Calculated properties

The (001) surface of MoCrSi2 in P21 (14.1 Å film) was studied in RPBE (remark: doubtful), where its workfunction equals 3.7 eV.
Within PBE, AlIn2Ga3N6 (aluminum indium gallium nitride) in C2/m is found to have an E_f of 0.0 eV atom⁻¹.
Within PBEsol, the (110) surface of Cs2NiO2 (cesium nickel oxide) in I4/mmm (9.2-Å-thick slab) is found to have an E_surf of 0.2 J m-2.
ilmenite-type zinc metagermanate in R-3 was studied in PBE, where its static dielectric constant ε0 equals 17.
Within LDA, a germanium dopant on a carbon site (Ge(C)) in NbCrAlC (niobium chromium aluminum carbide) in P6_3mc (on 1 of 8 sublattice sites) is found to have an a of 3.023 Å, a length of lattice vector c of 12.96 Å, an average nearest-neighbor distance at the 6-coordinate dopant site of 2.389 Å and a volume change per atom of 3.871 %.
The (11-20) surface of SnSiGe2 in P3m1 (hydrogen-terminated film, 8.2 Å thick) was studied in PBE, where its calculated band-gap energy equals 1.3 eV.
Within PBEsol, a palladium dopant on a rhodium site (Pd(Rh)) in 3R-CuRhO2 (14.3% Pd-doped) is found to have an a of 3.082 Å, a length of lattice vector c of 16.98 Å, an average nearest-neighbor distance at the 6-coordinate dopant site of 2.097 Å and a volume change per atom of 0.896 %.
The (11-20) surface of GaInN2 (gallium indium nitride) in R-3m (7.9-Å-thick slab) was studied in PBE, where its workfunction equals 4.5 eV.
BaMg2Sb2 (barium magnesium antimonide) in P-3m1 was studied in HSE06+D3(BJ), where its calculated Eg^dir equals 2.103 eV.
A neutral sulfur-site vacancy (V(S)) (next to 3 W) in NbWS2Se2 in P3m1 (24-atom supercell) was studied in GFN1-xTB (tight binding), where its mean density of states in a window of roughly ±0.4 eV centred on EF equals 0.562 states/eV per atom.
A two-dimensional crystal of Mo2TeSSe2 was studied in r2SCAN, where its average electron effective mass equals 0.48 m_e.
Within PBEsol, the (001) surface of Mg-Ag compound MgAg2 in Cmcm (11.9-Å-thick slab) is found to have a mean density of states in a window of roughly ±0.2 eV centred on EF of 0.342 states/eV per atom.
Experimentally, CdS (P63mc) has an electron affinity of 4.5 eV (approximate value). Within LAK, the (001) surface of rock salt cadmium monosulfide (5.4-Å-thick slab) is found to have an electron affinity (EA) of 4.0 eV.
A sheet of 1T-HfS2 in P-3m1 (5 layers) was studied in PBE+D3(BJ) (remark: doubtful), where its directional harmonic mean hole mass ⟨1/mh*⟩⁻¹ equals 3.798 m_e.
Al2Cu in P-3m1 was studied in PBE+D3(BJ), where its mean density of states in a window of roughly ±0.4 eV centred on EF equals 0.253 states/eV per atom.
InAl2GaSb4 (indium aluminum gallium antimonide) in Pmm2 was studied in PBE, where its average distance between Al and its 4 nearest neighbours equals 2.708 Å.
The (10-10) surface of 1T-NiTe2 in P-3m1 (13.3 Å film) was studied in PBE, where its mean distance to the closest neighbouring atom equals 2.545 Å, its slab thickness d between the centres of the outermost atoms equals 12.01 Å and its minimum distance between any two atoms equals 2.524 Å.
A neutral K vacancy in KAuF4 in I4/mcm (24-atom cell, from the pure elements) was studied in PBE, where its energy of formation equals 6.4 eV.
Within PBEsol, the Ti-Rh-Co-Al compound TiRhCoAl in P4mm is found to have a lowest optical-branch frequency at the BZ center (negative for an imaginary mode) of 162.8 cm-1.
In experiments on ZnGeN2 (Pna21), the band gap is 3.2 eV (powder, diffuse reflectance at room temperature). Within rSCAN, orthorhombic zinc germanium dinitride in Pna2_1 is found to have a calculated band-gap energy of 2.3 eV.
Within PBEsol, the (010) surface of TiSi in Cmmm (12.3 Å film) is found to have an E_surf of 1.4 J m-2.
Within MACE-MPA-0 (machine-learned potential), the (100) surface of HfSnO4 (hafnium tin oxide) in Cmmm (6.8-Å-thick slab) is found to have an E_surf of 0.8 J m-2.
Within PBE, a phosphorus dopant on an oxygen site (P(O)) (site 2 of 2) in tin(IV) oxide (SnO2) in Cmmm (25% P doping, -2.4% biaxial strain in the (110) plane) is found to have an a of 6.688 Å, a unit-cell parameter b of 8.850 Å, a length of lattice vector c of 3.165 Å, an average nearest-neighbor distance at the 3-coordinate dopant site of 2.675 Å and a volume change per atom of 27.36 %.
Within PET-OMat-S (machine-learned potential), Cd5S3SeTe in R3m is found to have a G_VRH of 16.08 GPa, an E_Hill of 43.22 GPa, an elastic modulus C11 of 70.58 GPa, an elastic modulus C12 of 33.93 GPa, an elastic modulus C13 of 31.47 GPa and an elastic modulus C33 of 79.58 GPa.